Calculations on a Zn dopant on a Mg site in strontium magnesium iridium germanide (Sr2MgIr4Ge3) (No. 115) (on 1 of 4 sublattice sites) with HSE03 yield a DOS near E_F (about ±0.4 eV) of 0.313 states/eV per atom. With r²SCAN, we obtain for an Ag dopant on an In site in Zr-Pd-In compound Zr3Pd2In (No. 123) (on 1 of 4 sublattice sites) (remark: doubtful: the k-mesh, or the interpolation on it, may be too coarse) a lattice parameter a of 3.126 angstrom, a lattice parameter c of 11.89 angstrom and a mean dopant-site bond length (CN = 12) of 3.116 angstrom. Calculations on the Mg-Ag-Ga compound Mg3Ag2Ga9 (No. 12) with r²SCAN yield a lattice parameter a of 12.82 angstrom, a length of lattice vector b of 9.667 angstrom, a lattice parameter c of 4.317 angstrom, a theoretical density of 6.025 g/cm^3, an average nearest-neighbor distance ⟨d_NN⟩ of 2.680 angstrom and a cell angle beta (conventional cell) of 109.3 degrees. Calculations on a Hg dopant on a Ga site (site 2 of 2) in ordered In0.6Ga0.4P0.8As0.2 (No. 8) (on 1 of 6 sublattice sites) with r²SCAN (remark: doubtful) yield an energy of substitution of 1.78 eV. Calculations on the Fe-Pd-Ni compound FePd2Ni5 (No. 139) with PBEsol yield a magnetization M of 0.80 μ_B/atom. With HSE06+D3(BJ), we obtain for a neutral vacancy on the S sublattice (site 3 of 3) in ordered In0.5Ga0.5S0.375Se0.625 (No. 156) (48-site supercell) a theoretical largest E_g near the Fermi energy of 1.258 eV and a theoretical occupied-unoccupied gap of 1.258 eV. Calculations on the (11-20) facet of scandium hafnium phosphide (ScHfP2) (No. 166) (12.9-Å-thick slab) with vdW-DF2 (remark: doubtful: it includes the strain energy of another functional's geometry) yield a surface formation energy of 1.44 J m⁻². Calculations on the (111) facet of Ag-Zn-In compound Ag3ZnIn8 (No. 221) (7.5-Å-thick slab) with TASK yield a workfunction of 3.80 eV. Calculations on the (10-10) facet of Cu-In compound Cu5In (No. 189) (7.9-Å-thick slab) with HISS yield a DOS near E_F (about ±0.2 eV) of 0.279 states/eV per atom. Calculations on the (001) facet of Ta-Pt compound TaPt8 (No. 139) (3.9-Å-thick slab) with HISS yield a workfunction of 5.48 eV. Calculations on a (001)-oriented film of In-Sn compound InSn2 (thickness ≈ 7 Å, Pb substituted for the outermost Sn) with HSE06 yield a workfunction of 3.63 eV. With PBEsol, we obtain for a neutral Si vacancy (site 2 of 2) in V12NiSi3 (Pmmm) (32-atom cell, from the pure elements) a formation energy of 4.83 eV. With PBEsol, we obtain for the (010) facet of strontium copper cobalt fluoride (SrCuCo2F8) (No. 65) (10.8-Å-thick slab) (remark: doubtful: the cell isn't fully relaxed) a surface formation energy of 0.30 J m⁻². With HSE06, we obtain for a neutral S vacancy (next to 1 Al, 2 Cr and 1 Mn) in Mn2Cr3AlS8 (R-3m) (28-atom cell) a net magnetic moment of the simulation cell (spin only) of 2 Bohr magnetons and a max. atomic spin moment m_s of 4.670 Bohr magnetons. With HSE06, we obtain for the (110) surface of Ba4Mg3Ag (P4/mmm) (8.9 Å film) (remark: doubtful: it includes the strain energy of another functional's geometry) a surface formation energy of 0.44 J m⁻². With HISS, we obtain for a (110)-oriented film of zirconium aluminum nitride (Zr3AlN) (≈10-Å-thick layer) a theoretical band gap of 0.00 eV. Calculations on the (10-11) facet of Mg-Zn-Al compound Mg3ZnAl3 (No. 176) (7.7-Å-thick slab) with r²SCAN yield a surface formation energy of 0.91 J m⁻². With HSE06, we obtain for barium selenide (BaSe3) (No. 18) a theoretical largest E_g near the Fermi energy of 1.212 eV and a theoretical occupied-unoccupied gap of 1.212 eV. Experiment gives BaSe3 (P-421m) a band gap of 1.6 eV (powder, optical absorption edge). Calculations on the (100) Ba2CaB2S6 surface (No. 12) (14.9-Å-thick slab) with LDA yield a theoretical lowest direct band-gap energy E_dir of 1.862 eV. Calculations on a neutral vacancy on the Pt sublattice (next to 10 Cu and 2 Pt) in Pt-Cu compound Pt3Cu5 (No. 65) (Pt-rich case, periodic cell with 32 atoms) with PET-OMAD-S (machine-learned potential) yield a formation energy of 1.50 eV. Calculations on the (010) ordered In0.2Ga0.8As0.8Sb0.2 surface (No. 44) (8.3-Å-thick slab) with PBEsol+D3 yield an EA of 3.84 eV. Calculations on magnesium yttrium rhodium phosphide (MgY2Rh4P3) (No. 21) with r2SCAN+SOC yield a DOS near E_F (about ±0.4 eV) of 0.414 states/eV per atom. With r²SCAN, we obtain for a neutral W-on-Se antisite defect (site 3 of 7) in ordered WReS0.5Se3.5 (No. 1) (24-atom supercell, elemental reference states) (remark: doubtful: it includes the strain energy of another functional's geometry) a formation energy of 4.78 eV. With PBEsol, we obtain for the Rh-Pt compound Rh3Pt7 (No. 12) a formation energy from the elements of -0.01 eV per atom.